HLE17 gives Ga₄Se₅S in Cm a computed E_gap of 1.07 eV.
r²SCAN predicts that MgHg₂ZnTe₄ in R3m has an average electron effective mass of 0.05 m_e.
PBEsol+SOC gives NbMo in Fd3̄m (at the lattice parameters of VMo) a DOS near EF (about ±0.2 eV) of 0.560 states/eV per atom and a ⟨vF⟩ of 8.943 10⁵ m/s.
GGA-PBEsol gives La₄S₂TeSeH₄ in C2/m (+1.5% biaxial strain in (010), no Poisson relaxation) a computed lowest direct bandgap of 1.899 eV.
PET-OMat-S+D3(BJ) (machine-learned potential) gives Hg₂Te₂Se₃S in Cm (-0.75% isotropic strain within the (001) plane) (remark: without LO-TO splitting) a top zone-centre optical mode of 278 1/cm.
TM gives Cs₂CdO₂ in I4/mmm a volume of 27.7 Å3/atom.
PET-OMAD-S (machine-learned potential) gives Ga₂Al₂P₃As in P3m1 a volume of 20.9 Å3/atom.
r²SCAN predicts that Ba₂H₃Br in P3̄m1 has a volume of 21.9 Å3/atom. In the lab, Ba2H3Br (P-3m1) shows a volume of 21.56 Å³/atom (diffraction).
GGA-PBEsol predicts that Sr₂SbBr in R3̄m has a computed E_gap of 0.93 eV.
GGA-PBEsol gives Cd₂Hg₄Te₃SSe₂ in P1 a B0 of 47 GPa.
r²SCAN predicts that CuGaSnTe₄ in I4̄ has a computed lowest direct bandgap of 0.610 eV.
GGA-PBEsol predicts that Pt2GeSi in Pmn21 has a λe-ph of 0.405 and an electron mean free path (EMFP) at 300 K of 7.925 nm.
r2SCAN+D3(BJ) predicts that Ruddlesden-Popper Ba2SnO4 in I4/mmm has a volume of 16.3 Å3/atom. When it is measured, the volume is 16.17 Å³/atom (diffraction).
PBEsol+DMFT gives Ru₂PtPd in P4/mmm a largest screened d-shell local moment in the paramagnetic phase of 0.336 μ_B, a maximum instantaneous local moment of a d shell of 1.640 μ_B and a quasiparticle mass enhancement 1/Z of 1.270.
PET-OMat-S (machine-learned potential) predicts that CoRu₂Cu in P4/mmm has a volume of 12.6 Å3/atom.
HSE gives SrMgZn₂Ge₂ in P3̄m1 (-2.4% isotropic strain within the (0001) plane) (remark: without LO-TO splitting) a top zone-centre optical mode of 250 1/cm.
r²SCAN predicts that BeZn₃Te₄ in P4̄3m has a static relative permittivity of 10.0.
rMS-RPBEl predicts that TiGeO₄ in Cmmm (+0.75% uniaxial strain parallel to [001]) has a computed E_gap of 1.51 eV.
SevenNet-0+D3(BJ) (machine-learned potential) gives MgAcSiBr in R3̄m (at the lattice parameters of MgAcGeBr) (remark: without LO-TO splitting) a top zone-centre optical mode of 279 1/cm.
LDA gives Mn₃FeAu₂C₂ in Pm (remark: doubtful: it includes the strain energy of another functional's geometry) a ΔE_mix vs. R3̄m Mn₂AuC and R3̄m Fe₂AuC of -10.69 meV/atom.
HSE predicts that K₂ScSbTe₃S in Pm (+2.4% uniaxial strain parallel to [001]) has a computed lowest direct bandgap of 1.983 eV.
r²SCAN gives In2GaAl2N5 in R3m (+2% uniaxial strain along [1-100]) (remark: doubtful) an average high-frequency dielectric constant of 5.783 and a direction-averaged n(0) of 2.405.
PET-OMat-S (machine-learned potential) gives CdSnS₂ in R3̄m a formation enthalpy of -0.46 eV per atom.
optB88-vdW predicts that HfZrSe₂Te₂ in P3̄m1 (-1% isotropic strain within the (0001) plane) has a computed E_gap of 0.00 eV.